We ran r2SCAN+rVV10 on Ba2La2Cu2Tc2O11 (space group No. 123) and found that its average volume per atom is 13 A^3/atom.
We ran r2SCAN+rVV10 on Sn3Se2Br2 (space group No. 12) and found that its formation energy per atom is -0.6 eV per atom.
We ran PBE on Li2BaZnAs2 (space group C2/m) (no spin) and found that its calculated minimum vertical gap between the valence and conduction bands is 0.62 eV.
When layered lithium iron(III) oxide is calculated with HSE06, the electronic band gap at the HSE06 level is 2.79 eV.
We ran r2SCAN on Cs2K2RhO4 (space group C2/m) and found that its first-step weight loss due to O2 release is 5.2 %.
When Cu2Sb-type MnZnSb is calculated with r2SCAN+rVV10, the max. atomic moment is 3.59 μB, the μ_0M is 0.75 T, the unsigned degree of spin polarisation at E_F is 39 % and the energy by which FM order is favored over the best competing order is 2 meV per magnetic atom.
We ran HSE06 on hafnium tantalum oxide (Hf4Ta2O13) (space group No. 1) and found that its average volume per atom is 10 A^3/atom.
We ran r2SCAN on the Sc-Pb compound Sc3Pb (space group No. 221) and found that its bulk modulus B is 66 GPa.
When the La-Zr-Zn compound LaZr4Zn8 (space group No. 191) is calculated with r2SCAN, the magnetic moment is 0.0 Bohr magnetons per atom.
When Cs2GeO3 (cesium metagermanate) (space group No. 63) is calculated with r2SCAN+U, the average volume per atom is 22 A^3/atom. Experimentally, Cs2GeO3 (P21/c) has a volume of 22.51 Å³/atom (diffraction).
When LiMgBO3 (lithium magnesium borate) (space group No. 2) is calculated with r2SCAN, the formation energy per atom is -2.7 eV per atom.
We ran r2SCAN+rVV10 on NaBaAu2Sb2 (space group P-3m1) and found that its bulk modulus B is 38 GPa.
We ran HSE06 on Dy2O2Te (space group I4/mmm) (remark: 4f levels left out) and found that its calculated bandgap energy is 1.7 eV.
When gallium molybdenum oxide (GaMoO3) (space group No. 12) is calculated with r2SCAN+U, the max. atomic moment is 1.72 μB, the μ_0M is 0.00 T and the energy by which FM order is favored over the best competing order is -63 meV per magnetic atom.
We ran r2SCAN+rVV10 on RbGeClF2 (space group P21/m) and found that its average volume per atom is 23 A^3/atom.
When rubidium copper gold carbide (Rb4CuAuC4) (space group No. 166) is calculated with HSE06, the calculated bandgap energy is 3.2 eV.
When SrLaCoO4 (space group I4mm) is calculated with r2SCAN, the average volume per atom is 13 A^3/atom.
We ran r2SCAN+rVV10 on barium strontium chloride (Ba2SrCl6) (space group No. 174) and found that its calculated density is 3.84 g cm⁻³, its decomposition energy ΔE_d (compound minus competing phases) is 18 meV per atom and its cohesive energy E_c is 4.57 eV per atom.
We ran r2SCAN on Hf3V3Ga2B (space group P-62m) and found that its G is 104 GPa and its Young's modulus of elasticity is 255 GPa.
We ran r2SCAN on A15 trivanadium silicide (space group No. 223) (spin polarization neglected) and found that its formation energy per atom is -0.5 eV per atom. Experimentally, V3Si (Pm-3n) has a formation enthalpy of -186 kJ/mol.
We ran r2SCANh on YAgS2 (space group I41md) and found that its calculated bandgap energy is 1.9 eV.
When MnSbF7 (space group No. 12) is calculated with r2SCAN+rVV10, the max. atomic moment is 4.10 μB, the μ_0M is 0.00 T and the energy by which FM order is favored over the best competing order is -3 meV per magnetic atom.
When Mn3VO6 (space group Ia-3) is calculated with r2SCAN+U, the calculated bandgap energy is 0.0 eV.
When strontium cobalt iron oxide (Sr2CoFeO6) (space group No. 123) is calculated with r2SCAN, the magnetic moment is 0.6 Bohr magnetons per atom. As measured, SrFe0.5Co0.5O3 (alloy, Pm-3m) has a saturation moment per atom of 0.604 μB.